First-principles data

In (Im3̄m, no. 229) | DFT-r2SCAN | volume: 27 Å³/atom; vs observed: In (I4/mmm): volume = 25.49 Å³/atom (diffraction)